First-principles data

compound & space group & case & method & remark & result & lab value \\
\hline
Na₂TaNbO₆ & R3, rhombohedral & (0001) in-plane biaxial strain of -1.5% & PET-OMat-S (machine-learned potential) & - & lowest optical phonon at the zone centre (negative if imaginary) 131.9 cm⁻¹ & - \\
GeTiCSn & Pmm2, orthorhombic & using the GeSiCSn cell parameters & PBEsol & - & density of states within about 0.2 eV of the Fermi level 0.457 states/eV per atom; mean Fermi velocity 5.200 10⁵ m/s & - \\
Ba₃IrMn₂O₉ & R3m, rhombohedral & - & PBE & doubtful: it includes the strain energy of another functional's geometry & formation energy -2.05 eV/atom & - \\
Al₃SbAs₂ & P3m1, trigonal & shear strain of +6.75% between the [11-20] and [1-100] directions & HSE06@PBE & - & computed band gap 0.87 eV & - \\
GaTe & - & ultrathin sheet & PBE+D3 & - & electron affinity 3.77 eV & - \\
W3MoTe8 & Pm & at 4 GPa & PBE+D3(BJ) & - & longest distance from W to its first shell of neighbours 2.838 Å; change in volume -6.268 % & - \\
CaTiO₃ & Pm-3m, cubic & using the CaZrO₃ cell parameters & PBE0 & - & computed band gap 3.52 eV & unstrained CaTiO3 (perovskite, Pnma): band gap 3.5 eV (approximate) \\
NaMnO₂ & P-1, triclinic & ε = +1% along [001], all other strain components zero & HSE03 & - & largest spin moment on one atom 3.303 μB & unstrained NaMnO2 (P-1): ordered moment 2.92 μB (for Mn, neutron powder diffraction) \\